InGaPSb [Pmm2], +2% biaxial strain in the (001) plane, other dimensions held / DFT (LDA) / lowest optical phonon frequency at Γ (imaginary shown as negative) 56.97 1/cm
Mo2SSe3 [P3m1] / optB88-vdW / volume 20.6 Å3/atom
cubic FeKRb2F6 / DFT-PBE (remark: doubtful) / electron effective mass 9.03 mₑ
GeC [R-3m] / GFN1-xTB (tight binding) / volume 12.9 Å3/atom
Sn3HfO8 [Pm] / DFT-PBE / lattice parameter a 5.923 angstrom / cell length b 3.995 angstrom / c-axis length 9.522 angstrom / crystallographic density D_x 4.884 g/cc / mean nearest-neighbour (NN) spacing 1.996 angstrom / β (conventional cell) 90.54 °
B3PAsSb [P3m1] / DFT-PBEsol / harmonic average of the effective mass of holes over crystal directions 0.268 mₑ / VRH shear modulus G 114.3 GPa / Young's modulus E in the Hill approximation 266.4 GPa / elastic stiffness constant C11 292.4 GPa / elastic stiffness constant C12 55.69 GPa
Zn6SeS2Te3 [P31m], -1.6% biaxial strain in the (0001) plane / DFT-PBE / theoretical energy gap 0.39 eV
SrGeN2 [P4/nmm] / DFT-PBE (remark: without LO-TO splitting) / ω_max(Γ) 712 1/cm
zinc-blende GaAs [F-43m] / PET-OMat-S (machine-learned potential) / VRH shear modulus G 38.15 GPa / Young's modulus E in the Hill approximation 94.17 GPa / elastic stiffness constant C11 95.05 GPa / elastic stiffness constant C12 41.02 GPa / elastic stiffness constant C44 48.08 GPa / Poisson's ratio (Hill) 0.234; vs expt.: shear modulus 46.6 GPa, Young's modulus 117 GPa, C11 118.8 GPa (single crystal, 298 K, adiabatic), C12 53.72 GPa (β-ZnS type, single crystal, 298 K), C44 59 GPa (cubic, single crystal, 298 K, adiabatic), Poisson's ratio 0.29 (sphalerite)
ZrGeO4 [I4_1/a] / SevenNet-l3i5 (machine-learned potential) / ΔH_f -2.50 eV/atom
berlinite-type GaPO4, -1.5% uniaxial strain along [11-20], other dimensions held / PET-OMAD-S (machine-learned potential) / energy relative to the unstrained structure 0.569 meV atom⁻¹ / stress along the uniaxial loading direction (positive for tension) -0.916 GPa
MgCa3F8 [Cmmm], -1% biaxial strain in the (010) plane / DFT-PBE / distance from magnesium to the furthest atom in its first coordination sphere 2.281 angstrom / perpendicular strain ε_⊥ along the (010) normal 0.482 %
Sn3CdO4 [P4mm] / SCAN / theoretical energy gap 0.52 eV
PbInPtCu [F-43m] / PET-OMat-S (machine-learned potential) / volume 19.7 Å3/atom
Ge2SSe3 [C2], -2.4% biaxial strain in the (001) plane / DFT (r2SCAN) / volume 26.5 Å3/atom
CoNi2Cu [P2/m], -0.8% uniaxial strain along [010] / EAM (force field) / volume 11.1 Å3/atom
cubic AlSb, on the lattice of GaSb / SCAN (remark: without LO-TO splitting) / ω_max(Γ) 327 1/cm; vs expt.: unstrained AlSb (F-43m): highest zone-centre phonon 319 cm⁻¹ (infrared reststrahlen reflectivity)
AuLa [Cmcm] / DFT-PBEsol (remark: without LO-TO splitting) / ω_max(Γ) 123 1/cm
GeSe, free-standing 2D crystal, +1.5% biaxial strain in its plane / MS2 / theoretical lowest direct band-gap energy E_dir 1.128 eV
InBSbAs [P3m1] / DFT-PBEsol / volume 21.2 Å3/atom
Ga3Hf5 [P6_3/mcm] / DFT (r2SCAN) / density of states within about 0.4 eV of the Fermi energy 0.624 states/eV per atom
SnSb2Te4, free-standing 2D crystal / DFT-PBEsol / E_vac − E_VBM 4.88 eV
epsilon-Fe, +0.75% biaxial strain in the (10-10) plane / DFT-PBEsol (remark: doubtful) / density of states within about 0.2 eV of the Fermi energy 1.273 states/eV per atom / mean magnitude of the group velocity on the Fermi surface 3.581 10⁵ m/s
TiHfPbSrO6 [Pmm2] / DFT-PBE / theoretical lowest direct band-gap energy E_dir 2.875 eV
Sn2Si3Ge5 [R3m] / SevenNet-l3i5 (machine-learned potential) / elastic stiffness constant C44 18.87 GPa
SnGeS3Se [Ima2] / SevenNet-0 (machine-learned potential) / ΔH_f -0.30 eV/atom
CuAsTe2 [P-4m2] / SevenNet-0 (machine-learned potential) / ΔH_f -0.02 eV/atom
CrLuAsS [P4/nmm] / HSE03 / maximum spin magnetic moment on a single atom 3.258 μ_B
In2GaAlSb4 [P-4m2] / DFT (r2SCAN) / electron effective mass 0.03 mₑ
GaInSc2O6 [R3], +1.5% biaxial strain in the (0001) plane, other dimensions held / DFT (LDA) / electron effective mass 0.43 mₑ
AlInN2 [Cm], +3.6% uniaxial strain along [010] / DFT (r2SCAN) / electron effective mass 0.19 mₑ
TiCl3 [P-31m] / vdW-DF-C09 / net magnetic moment μ 0.25 μB per atom